At the DFT (PBE) level, Mo$_3$RuSi$_8$ (Cmmm, #65) ([010] axis strained uniaxially by -2%) shows a D(E) averaged from about 0.4 eV below to about 0.4 eV above E$_F$ of 0.312 states/eV per atom.
According to GFN1-xTB (tight binding), ordered W$_{0.25}$Mo$_{0.75}$S$_{1.5}$Se$_{0.5}$ (Cm, #8) (+4.5% biaxial strain parallel to (100)) (remark: doubtful: it relaxed to a cell whose proportions differ from the given one's by over 8%) has a directional harmonic mean hole mass ⟨1/m$_h$*⟩⁻¹ of 0.842 m_0, an energy relative to the unstrained structure of 40.17 meV atom⁻¹ and an average of the two in-plane principal stresses (tension taken as positive) of 7.359 GPa.
At the DFT (PBE) level, HfO$_9$Pb$_3$Zr$_2$ (P4/mmm, #123) shows a cell volume per atom of 14.6 A^3/atom.
According to DFT (PBE), CuPdSn$_8$ (C222, #21) ([100] axis strained uniaxially by +1.2%) (remark: doubtful) has an energy relative to the unstrained structure of 0.404 meV atom⁻¹.
According to WC, O$_2$Si (P6$_2$22, #180) has a theoretical band gap E$_g$ of 5.62 eV. When O2Si (quartz, P3121) is measured, the band gap is 9.0 eV (approximate).
At the DFT-LDA level, cubic perovskite O$_3$PbSn shows a theoretical band gap E$_g$ of 1.67 eV. In experiments on O3PbSn (Fd-3m), the band gap is 2.8 eV (powder, UV-vis diffuse reflectance).
At the DFT (PBE) level, Si3CGe2 (P3m1) (-3% biaxial strain in the (0001) plane) shows a D(E) averaged from about 0.2 eV below to about 0.2 eV above E$_F$ of 0.209 states/eV per atom.
At the vdW-DF level, Ge$_3$Ni$_2$PdTaTi$_2$ (Amm2, #38) (+0.75% biaxial strain parallel to (001)) shows a cell volume per atom of 15.6 A^3/atom.
According to DFT (PBE), a two-dimensional (2D) nanosheet of PdPtS$_2$Se$_2$ (under an in-plane biaxial strain of +0.8%) has an energy relative to the unstrained structure of 1.206 meV atom⁻¹ and a mean normal membrane stress (tension positive) of 1.071 N/m.
At the DFT (PBEsol) level, AgCuNiSn (Pmm2) shows a cell length a of 4.389 Å, a b lattice parameter of 5.397 Å, a unit-cell parameter c of 4.988 Å, a mass per unit volume of 9.805 g/cm3 and an average nearest-neighbor distance ⟨d$_{NN}$⟩ of 2.640 Å.
According to HSE06@PBE, Al3GaP4 (Cm) (+1.2% uniaxial strain along [010]) has a theoretical band gap E$_g$ of 2.32 eV.
According to DFT (PBE), cubic CsPbBr3 (Pm-3m) (+2.4% uniaxial strain along [110]) has a CBM effective mass of 0.23 m_0.
At the PET-OMat-S (machine-learned potential) level, ordered In$_{0.5}$Al$_{0.5}$N (R3m, #160) (at 3 GPa) shows a cell volume per atom of 13.0 A^3/atom.
At the r2SCAN+D3(BJ) level, AlCuO$_2$ (P4/mmm, #123) shows a ⟨v$_F$⟩ of 1.785 10⁵ m/s.
At the DFT (PBEsol) level, ordered Sn$_{0.0625}$Ge$_{0.3125}$Si$_{0.625}$ (P1, #1) ([010] axis strained uniaxially by -3.6%) shows a cell length a of 6.895 Å, a b lattice parameter of 7.603 Å, a unit-cell parameter c of 7.874 Å, a mass per unit volume of 3.726 g/cm3, an average nearest-neighbor distance ⟨d$_{NN}$⟩ of 2.358 Å and a d$_{min}$(Sn–first shell) of 2.501 Å.
At the DFT (PBEsol) level, ordered Hf$_{1.5}$Zr$_{1.5}$AlN (Amm2, #38) (+2.4% biaxial strain parallel to (100)) shows a maximum distance from N to its first-shell neighbors of 2.295 Å and an out-of-plane strain ε$_⊥$ for the (100) orientation of -1.608 %.